The (010) surface of SiO$_2$ (silica) in Pna2$_1$, orthorhombic (14.2 Å film) was studied in DFT (LDA), where its conduction band minimum below the vacuum level equals 4.10 eV. As measured, SiO2 (amorphous) has an electron affinity of 0.9 eV (298 K).

Within DFT-r2SCAN, a sheet of α-SnSe in Pnma (2 layers) is found to have a conduction band minimum below the vacuum level of 3.45 eV. Experiment gives SnSe (orthorhombic (GeS-type, Pnma)) an electron affinity of 4.03 eV ((100) face, photoemission plus optical absorption).

A sheet of Sn4SSe7 in Pm (1 layer) was studied in PBE+D3(BJ) (remark: doubtful), where its conduction band minimum below the vacuum level equals 5.24 eV.

The (100) surface of ordered AgCl$_{0.6}$Br$_{0.4}$ in Immm, orthorhombic (7.8 Å film) was studied in DFT (LDA), where its conduction band minimum below the vacuum level equals 5.11 eV.

The (010) surface of ordered Sc$_{0.25}$Al$_{0.75}$N in Cm, monoclinic (4.8 Å film) was studied in optB88-vdW, where its conduction band minimum below the vacuum level equals 2.87 eV.

Within DFT-PBE, a 2D sheet of I$_2$NbSSe is found to have a conduction band minimum below the vacuum level of 3.90 eV.

The (100) surface of ordered Ge$_{0.5}$Si$_{0.5}$O$_2$ in P$\bar{4}$2$_1$m, tetragonal (8.7 Å film) was studied in DFT (LDA), where its conduction band minimum below the vacuum level equals 5.81 eV.

Within TPSS, a neutral Ge-on-S antisite in a sheet of GeS (32-atom cell) is found to have a conduction band minimum below the vacuum level of 4.21 eV.

Within HSE06@PBE, the (11-20) surface of 4H-ZnS in P63mc (9.6 Å film) is found to have a conduction band minimum below the vacuum level of 3.37 eV. Measurements on ZnS (cubic, F-43m) find an electron affinity of 3.9 eV (298 K).

Within MS2, the (110) surface of Cl$_3$CsLi$_2$ in Cmcm, orthorhombic (21.9 Å film) is found to have a conduction band minimum below the vacuum level of 1.08 eV.

Within DFT-PBEsol, a 2D sheet of ordered GeSe$_{0.5}$Te$_{0.5}$ in P2$_1$/m, monoclinic (2 layers) is found to have a conduction band minimum below the vacuum level of 3.54 eV.

A 2D sheet of BrINbO in C2, monoclinic (2 layers) was studied in PBE+D3(BJ), where its conduction band minimum below the vacuum level equals 4.49 eV.

The (11$\bar{2}$0) surface of AlAs$_4$In$_4$P in R3m, rhombohedral (4.3 Å film) was studied in DFT-PBE, where its conduction band minimum below the vacuum level equals 3.58 eV.

The (11-20) surface of GaAl3P3As in R3m (3.9 Å film) was studied in DFT (LDA), where its conduction band minimum below the vacuum level equals 4.03 eV.

A two-dimensional (2D) nanosheet of GeBiSbTe₄ in R3m, #160 (layer number N = 1) was studied in DFT-HSE06 (remark: doubtful), where its conduction band minimum below the vacuum level equals 4.84 eV.

A 2D sheet of BiTeI (bismuth telluroiodide) in P3m1, trigonal (3 layers) was studied in PBEsol+D3(BJ) (remark: doubtful), where its conduction band minimum below the vacuum level equals 4.96 eV.